First-principles data

platinum, (111) surface slab, with a thickness of about 14 Å
functional: WC
work function Φ: 5.81 eV

orthorhombic stannous selenide (No. 62), two-dimensional (2D) nanosheet, 2 ML
functional: HSE06@PBE
EA: 3.37 eV
expt.: SnSe (orthorhombic (GeS-type, Pnma)): electron affinity 4.03 eV ((100) face, photoemission plus optical absorption)